Computed values

Compound  Symmetry  Method  Cell volume per atom [A^3/atom]  experiment
tetragonal Be<sub>2</sub>TeSe  I-42d  r²SCAN+rVV10  19.6  -
monoclinic bismuth indium oxide (BiInO<sub>4</sub>)  P2/c  r²SCAN+rVV10  13.0  -
triclinic zinc indium oxide (Zn<sub>3</sub>In<sub>2</sub>O<sub>6</sub>)  P1  HSE06  12.7  -
Mn4Co8Ga3Ge  R-3m  r2SCAN  11.4  -
rhombohedral radium ruthenium oxide (Ra<sub>2</sub>Ru<sub>2</sub>O<sub>7</sub>)  R-3m  r2SCAN  14.6  -
tetragonal lanthanum lead hydride (La<sub>2</sub>PbH<sub>2</sub>)  I4/mmm  r2SCAN  20.9  -
Be(OH)2  P212121  r2SCAN  7.3  volume 7.36 Å³/atom (50 K, diffraction)
trigonal calcium magnesium nitride (CaMg<sub>2</sub>N<sub>2</sub>)  P-3m1  r2SCAN  13.1  -
anti-Ruddlesden–Popper Ca<sub>4</sub>As<sub>2</sub>O  I4/mmm  r²SCAN+rVV10  22.4  -
orthorhombic niobium manganese germanide (Nb<sub>2</sub>Mn<sub>9</sub>Ge<sub>8</sub>)  Pnma  r2SCAN  14.6  volume 14.49 Å³/atom (diffraction)
Mn3Co2  R-3m  r2SCAN  12.3  -
hexagonal lanthanum nickel antimonide (LaNiSb)  P6<sub>3</sub>/mmc  r2SCAN  23.8  -
cubic hafnium vanadium fluoride (HfVF<sub>6</sub>)  Fm-3m  r2SCAN  16.7  volume 16.25 Å³/atom (diffraction)
monoclinic tin telluride (Sn<sub>5</sub>Te<sub>6</sub>)  C2/m  r²SCAN+rVV10  32.1  -
trigonal sodium scandium bromide (Na<sub>3</sub>ScBr<sub>6</sub>)  P-31c  r2SCAN  30.0  volume 29.78 Å³/atom (diffraction)
tetragonal Ag<sub>2</sub>BeSiTe<sub>4</sub>  I-4  r²SCAN+rVV10  27.6  -
hexagonal Y-Cu-Pb compound YCuPb  P6<sub>3</sub>mc  r2SCAN  22.4  -
orthorhombic yttrium rhodium germanide (YRhGe<sub>2</sub>)  Immm  r2SCAN  18.8  -
Ti3VMo  R3m  r2SCAN  16.2  -
rhombohedral cadmium manganese sulfide (Cd<sub>4</sub>MnS<sub>5</sub>)  R3m  r2SCAN  24.6  -
Li3Rh2Sn3  R3m  r2SCAN  16.4  -
double perovskite Sr<sub>2</sub>YNbO<sub>6</sub>  -  r2SCAN  14.1  volume 14.05 Å³/atom (293 K, diffraction)
monoclinic magnesium platinum silicide (MgPt<sub>2</sub>Si<sub>2</sub>)  P2<sub>1</sub>/m  r2SCAN  17.6  -
orthorhombic Mn-Fe compound MnFe<sub>5</sub>  Amm2  r2SCAN  12.6  -